How well do first-principles methods describe NaCuC2 (P4/mmm)?

Lattice constant a. Calculations give 3.785 Å with HSE06 and 3.725 Å with r2SCAN. In the lab it is 3.766 Å (X-ray powder diffraction).

Lattice constant c. Calculations give 4.959 Å with HSE06 and 4.913 Å with r2SCAN. Measurements give 4.96 Å (X-ray powder diffraction).